DFT results

## Ca<sub>2</sub>MoCl<sub>6</sub> in Imma
r²SCAN+U results
V/N: 26.2 Å³/atom

## TaGa3 in I4/mmm
PBE results
V/N: 16.1 Å³/atom
experiment: volume = 16.05 Å³/atom (diffraction)

## RbInSiSe<sub>4</sub> in I-4
r2SCAN results
V/N: 31.6 Å³/atom

## AgH3SO5 in P1
r2SCAN results
V/N: 12.2 Å³/atom

## Ra3BaCo4O12 in Pmm2
r²SCAN+U results
V/N: 13.8 Å³/atom

## TiCoRhSn in F-43m
r2SCAN results
V/N: 15.0 Å³/atom

## Lu<sub>4</sub>C<sub>3</sub> in Pm-3m
r2SCAN results
V/N: 16.5 Å³/atom

## SrYbSc<sub>2</sub>O<sub>5</sub> in Cmcm
PBE results
V/N: 13.3 Å³/atom

## TiH<sub>3</sub> (titanium trihydride) in Pm-3n
r2SCAN results
V/N: 5.7 Å³/atom

## Si<sub>2</sub>O<sub>3</sub>Br<sub>2</sub> in Ccc2
r²SCAN+rVV10 results
V/N: 23.4 Å³/atom

## TlAg3O3 in R3m
r2SCAN results
V/N: 17.3 Å³/atom

## LiTl<sub>3</sub>F<sub>6</sub> in R-3m
r2SCAN results
V/N: 16.0 Å³/atom

## Li<sub>3</sub>FePdO<sub>5</sub> in C2/m
r²SCAN+U results
V/N: 9.1 Å³/atom

## GdNiZnGa3 in Cmcm
r²SCAN+rVV10 results
V/N: 16.5 Å³/atom

## CrAlGe in Fdd2
r2SCAN results
V/N: 14.7 Å³/atom

## ZrTiGe in I4/mmm
r2SCAN results
V/N: 18.3 Å³/atom